Computed values

Compound; Symmetry; System; Theory; Remark; Result; measured
CaMo; No. 11; -; r²SCAN; -; net spin moment 0.04 μ_B/atom; -
CuPtS₂; No. 115; -; r²SCAN+rVV10; -; "calculated density 7.54 g cm⁻³; formation energy with respect to competing phases 20 meV per atom; cohesive energy of the solid 4.49 eV per atom; N(EF) 0.42 per eV per atom"; -
half-Heusler LiMnAs; -; -; r²SCAN+rVV10; -; enthalpy of formation -0.65 eV per atom; -
Na3BI6; C2/m; -; HSE06; -; calculated band-gap energy 3.16 eV; -
Ba₃Mo₂As₄; No. 8; -; r²SCAN; -; enthalpy of formation -0.94 eV per atom; -
wurtzite CdO; -; -; the relaxation of a second structure type (r²SCAN); -; "DFT energy gap change upon transition to the B1 (rock-salt) phase -0.08 eV; volume change on transformation to the rock-salt structure -19.8 %"; -
Sr₅VSb₄; No. 146; -; r²SCAN; -; enthalpy of formation -1.08 eV per atom; -
SrBeO₂; No. 152; -; r²SCAN; -; enthalpy of formation -2.94 eV per atom; -
NaTlRhMo₂O₃(PO₄)₃; No. 59; -; r²SCAN+U; -; calculated density 4.66 g cm⁻³; -
Ni₃TiTe₅; No. 11; -; r²SCAN+rVV10; -; enthalpy of formation -0.38 eV per atom; -
La₃MoAs₅; No. 54; -; r²SCAN+rVV10; -; average volume per atom 26.2 Å^3/atom; -
MnP-type IrSi; Pnma; wavelength: 633, thickness: 10; r²SCAN, for the best-conducting or the mean polarisation; above a zero of ε1 at 1.56 eV that is too damped to count; energy of the lowest-lying plasmon mode for the most conducting or the mean polarization 23.51 eV; -
Na2HfS3; C2/c; -; HSE06; -; "calculated direct gap Eg^dir 3.32 eV; calculated density 4.25 g cm⁻³; formation energy with respect to competing phases -165 meV per atom"; -
ordered KCrTe₁.₇₅Se₀.₂₅; No. 160; -; HSE06; -; average volume per atom 28.5 Å^3/atom; -
HfZn₃(112) surface; No. 74; -; r²SCAN; perhaps lowered by a distortion; surface energy γ 1.69 J/m^2; -
CeCoC; P21/c; -; r²SCAN; -; "maximum local magnetic moment 0.78 Bohr magnetons; Js 0.26 T; magnitude of the spin polarization at the Fermi level 90 %; magnetic energy difference ΔE = E_other − EFM (lowest-energy other order) 4 meV per magnetic atom"; -
Mg3MoN4; C2; -; r²SCAN; -; bulk modulus K 158 GPa; -
ScPtSi; No. 62; start: r²SCAN; G₀W₀@r²SCAN; -; "G_0W_0(r²SCAN) QP spectral weight Z at the Fermi energy 0.70; reduction in band dispersion at EF by G₀W₀ corrections to r²SCAN -8 %; G0W0 occupied bandwidth (r2SCAN starting point) 6.95 eV"; -
Cu₃VS₃; No. 12; -; r²SCAN+rVV10; -; net spin moment 0.29 μ_B/atom; -
MgC; No. 28; -; r²SCAN+rVV10; -; "calculated density 1.86 g cm⁻³; formation energy with respect to competing phases 42 meV per atom; cohesive energy of the solid 4.72 eV per atom; N(EF) 0.23 per eV per atom"; -
Na2NiCoO4; C2/c; -; r²SCAN; -; "calculated density 5.05 g cm⁻³; formation energy with respect to competing phases 36 meV per atom; cohesive energy of the solid 4.32 eV per atom"; -
Sn₂OS₃; No. 164; -; PET-MAD, harmonic, on a structure that the potential relaxed and DFT didn't; -; "lowest Γ-point optical phonon frequency from a machine-learned potential (negative if imaginary) 5 cm^-1; highest Γ-point phonon frequency without LO-TO splitting (machine-learning potential) 574 cm^-1; lowest vibrational wavenumber among modes that double the unit cell (machine-learned force field, negative when imaginary) -7 cm^-1; phonon ω_max (MLIP) 574 cm^-1"; -
YGe₂N₃; No. 182; -; r²SCAN; -; enthalpy of formation -0.70 eV per atom; -
ordered Sc₀.₅In₀.₅N; No. 166; -; r²SCAN; -; average volume per atom 12.0 Å^3/atom; -
Mn₃Te₄; No. 65; double counting: fixed, bands: pbesol, kelvin: 600; PBEsol+DMFT at 600 K with a fixed double counting; -; "proportion of states on the magnetic ions at the poorer edge of the DMFT band gap, defined as 0 if the gap is absent or set by a broad band 0.00 %; mean persistent Mn moment (DMFT) 3.96 Bohr magnetons"; -
ScGeBO5; C2/c; -; r²SCAN; -; net spin moment 0.00 μ_B/atom; -
delafossite CuCrO₂; -; -; r²SCAN+U; -; enthalpy of formation -1.76 eV per atom; formation enthalpy = -670.8 kJ/mol, or -1.738 eV/atom (delafossite 3R, powder, 298 K, third-law analysis of literature emf data with measured heat capacity)
TaV₂In; No. 123; -; r²SCAN; -; enthalpy of formation -0.06 eV per atom; -
AcMgAgSb2; P3m1; -; AFQMC on the volume (with the RPA's size correction); -; "AFQMC atomic volume 29.43 Å^3/atom; ΔV/V (AFQMC − DFT) -0.7 %; B0 (AFQMC) 57 GPa"; -
AgSbS2; P21/c; -; HSE06; -; calculated band-gap energy 1.34 eV; AgSbS2 (phase not stated): band gap = 1.73 eV
K₂FeTe₂; No. 72; -; r²SCAN; -; net spin moment 0.00 μ_B/atom; -
Ti4Cr2Sn2Ge3; Ibam; -; r²SCAN; -; net spin moment 0.00 μ_B/atom; -